formula & space group & case & functional & result & experimental value \\
\hline
La2CoRh2Ni & C2/m & +1.6% strain along the [010] axis, no transverse cell relaxation & DFT (PBEsol) & electronic density of states near the Fermi level (within about 0.2 eV) 0.805 states/eV per atom; strain energy 2.700 meV atom⁻¹; uniaxial stress (tension positive) 3.075 GPa & - \\
Ge2BO3Br & P321 & - & DFT (PBEsol) & enthalpy of formation -1.54 eV atom⁻¹ & - \\
La3LuNa4O4 & I4mm & - & DFT (PBEsol) & elastic stiffness c33 15.90 GPa; elastic stiffness c44 9.36 GPa; polycrystalline Poisson's ratio ν (Hill average) 0.199; longitudinal wave velocity of the polycrystalline aggregate 3.236 km s⁻¹; transverse elastic wave velocity in the polycrystal 1.984 km s⁻¹; Debye temperature derived from elastic moduli 217.4 K & - \\
Sc2AsSe & R-3m & - & DFT-LDA & electronic density of states near the Fermi level (within about 0.2 eV) 0.402 states/eV per atom; mean Fermi velocity ⟨vF⟩ 5.908 10⁵ m/s & - \\
Be2CdZn2S5 & R3m & +3% (11-20) biaxial strain & HSE06 hybrid DFT & c-axis lattice parameter 47.89 Å; crystal density 3.618 g/cm^3; mean nearest-neighbour (NN) spacing 2.240 Å; minimum first-shell distance around Be 2.110 Å; largest Be–ligand distance in the first coordination shell 2.351 Å; ε⊥ (normal to the (11-20) plane) -2.073 % & - \\
Pb3ZnSe4 & Amm2 & - & vdW-DF2 & average volume per atom 32.3 A^3/atom & - \\
TaNbW2BC & P1 & - & PET-OMat-S (machine-learned potential) & average volume per atom 13.6 A^3/atom & - \\
BaNiO3 & P6_3mc & +2% (0001) biaxial strain & DFT (PBEsol) & lattice parameter along the a axis 5.699 Å; c-axis lattice parameter 4.775 Å; crystal density 6.034 g/cm^3; mean nearest-neighbour (NN) spacing 2.060 Å; minimum first-shell distance around O 1.869 Å; largest O–ligand distance in the first coordination shell 1.873 Å & unstrained BaNiO3 (P63mc): a = 5.631, c = 4.808 Å (diffraction) \\
delafossite CuAlO2 & R-3m & +1% (10-10) biaxial strain & PBE0 & calculated band gap Eg 4.12 eV & - \\
Mg2GaPN4 & Pmn2_1 & +1.6% biaxial strain parallel to (001), zero out-of-plane strain & HSE06 hybrid DFT & calculated direct gap Eg,dir 3.793 eV & - \\
ScAlN2 & R3m & -3% biaxial strain in the (11-20) plane, other dimensions held & DFT (PBEsol) & strain energy 29.81 meV atom⁻¹; average in-plane stress (tensile positive) -13.36 GPa & - \\
Pd2InF8 & C2/m & uniaxially strained by +0.5% along [010] & r2SCAN meta-GGA & average volume per atom 13.7 A^3/atom & - \\